Re3B (Cmcm): theory against experiment

Volume: calculated: PBEsol 12.21 Å³/atom; PET-OMat-S (machine-learned potential) 12.59 Å³/atom; HSE06 12.18 Å³/atom; PBE 12.52 Å³/atom; PBE0 12.19 Å³/atom; LDA 12.03 Å³/atom; PBE+rVV10L 12.48 Å³/atom; rSCAN 12.34 Å³/atom; CHGNet 0.3.0 (machine-learned potential) 12.62 Å³/atom; r²SCAN+rVV10 12.24 Å³/atom; r²SCAN 12.31 Å³/atom; rVV10 12.81 Å³/atom; optB88-vdW 12.59 Å³/atom; rev-vdW-DF2 12.41 Å³/atom | lab: 12.21 Å³/atom (diffraction)
Density: calculated: PBEsol 19.31 g/cm³; PBE 18.88 g/cm³; r²SCAN 19.2 g/cm³ | lab: 19.36 g/cm³ (orthorhombic, theoretical density from lattice); 19.355 g/cm³ (X-ray); 19.66 g/cm³ (X-ray density); 19.4 g/cm³
Band gap: calculated: rSCAN 0.00 eV; LAK 0.00 eV; r²SCAN 0.00 eV; BLYP 0.00 eV; SCAN 0.00 eV; LDA 0.00 eV; PW91 0.00 eV; AM05 0.00 eV; PBE+rVV10L 0.00 eV; LDA (VWN) 0.00 eV; MS2 0.00 eV; WC 0.00 eV; PBEsol 0.00 eV; PBE 0.00 eV | lab: 0 eV (a metal, no gap)
Bulk modulus: calculated: RPA, on the r²SCAN structure 388 GPa; PET-MAD, Reuss's bound at 300 K, on a structure that the potential relaxed and DFT didn't 272 GPa; PET-OMAD, Reuss's bound at 300 K, on a structure that the potential relaxed and DFT didn't 350 GPa; r²SCAN, Reuss's bound at 300 K 381 GPa | lab: 320 GPa (orthorhombic Re3B, synchrotron powder XRD in diamond anvil cell); 393 GPa (synchrotron X-ray diffraction under pressure)